DFT results

With HSE06, we obtain for MgGeN₂ (space group R3m, No. 160) a calculated E_g of 1.3 eV. Experimentally, MgGeN2 (Pna21) has a band gap of 4.28 eV (film, optical transmittance).

With revTPSS, we obtain for Al₅CuTi₂IrCo (space group Pm, No. 6) a calculated E_g of 0.0 eV.

Calculations on SiC (space group Pnnm, No. 58) with GFN1-xTB (tight binding) yield a calculated E_g of 0.8 eV. When SiC (phase not stated) is measured, the band gap is 3.0 eV (298 K).

With r2SCAN, we obtain for GeC₃O₈ (space group C2, No. 5) ((001) biaxial strain, ε = +4.5%) a calculated E_g of 4.9 eV.

With HSE06@PBE, we obtain for Ge₂SSe (space group Amm2, No. 38) a calculated E_g of 0.9 eV. In the lab, Ge2SSe (alloy, Pnma) shows a band gap of 1.28 eV (optical absorption).

Calculations on GaInPAs (space group P3m1, No. 156) (-2% [0001] uniaxial strain) with GLLB-SC yield a calculated E_g of 0.6 eV.

Calculations on calcite-type LuBO₃ ((0001) biaxial strain, ε = +2%) with HSE06@PBE yield a calculated E_g of 7.0 eV.

With HSE06@PBE, we obtain for rutile GeO₂ (space group P4₂/mnm, No. 136) ((001) biaxial strain, ε = -3%) a calculated E_g of 3.3 eV. When unstrained GeO2 (rutile, P42/mnm) is measured, the band gap is 4.6 eV (single crystal, spectroscopic ellipsometry).

With HSE06@PBE, we obtain for GeHf2N4 (space group Pm) a calculated E_g of 2.6 eV.

Calculations on the Ag-Au-Sn compound Ag₂AuSn (space group Fm3̄m, No. 225) (lattice parameters set to Ag₂NiSn values) with PW91 yield a calculated E_g of 0.0 eV.

Calculations on cubic K₃Sb (pressurized to 1 GPa) with LDA yield a calculated E_g of 1.1 eV. Measurements on K3Sb (cubic, Fm-3m) find a band gap of 1.4 eV (p-type).

With LDA, we obtain for the Ni-Sn compound Ni₃Sn₄ (space group C2/m, No. 12) (-1.5% [001] uniaxial strain, lateral dimensions fixed) a calculated E_g of 0.0 eV. In experiments on unstrained Ni3Sn4 (C2/m), the band gap is 0 eV (metallic, no gap).

With r2SCAN, we obtain for AlGaPSb (space group Pmm2, No. 25) a calculated E_g of 0.5 eV.

Calculations on the silver palladium bromide Ag₂PdBr₄ (space group P4/mmm, No. 123) (lattice parameters set to K₂PdBr₄ values) with r2SCAN yield a calculated E_g of 1.3 eV.

With HSEsol, we obtain for TaAs (space group P63/mmc) a calculated E_g of 0.0 eV.

Calculations on olivine FeLiPO₄ with LDA yield a calculated E_g of 0.0 eV.

With HSE06, we obtain for the scandium indium yttrium nitride ScInYN₃ (space group P3̄m1, No. 164) a calculated E_g of 1.6 eV.

Calculations on InAlSb2 (space group P-4m2) with HSE06@PBE yield a calculated E_g of 1.1 eV.

Calculations on RuTaCN (space group P63mc) with revTPSS yield a calculated E_g of 0.0 eV.

Calculations on Si₂GeSn (space group P4̄m2, No. 115) with MS2 yield a calculated E_g of 0.6 eV.

With PW91, we obtain for Sb₂ScAlO₆ (space group C2/m, No. 12) (lattice parameters set to Sb₂FeAlO₆ values) a calculated E_g of 1.1 eV.

With r2SCAN, we obtain for the tungsten titanium molybdenum silicide W₃Ti₄MoSi₈ (space group Pm, No. 6) (+1.6% biaxial (010) strain at constant perpendicular cell length) a calculated E_g of 0.0 eV.

With HSE06@PBE, we obtain for the gallium aluminum nitride Ga₅AlN₆ (space group Cm, No. 8) (-3.6% biaxial (001) strain at constant perpendicular cell length) a calculated E_g of 4.1 eV.

Calculations on the lead tin oxide PbSnO₂ (space group P4mm, No. 99) (+0.5% [110] uniaxial strain) with HSE06@PBE yield a calculated E_g of 1.3 eV.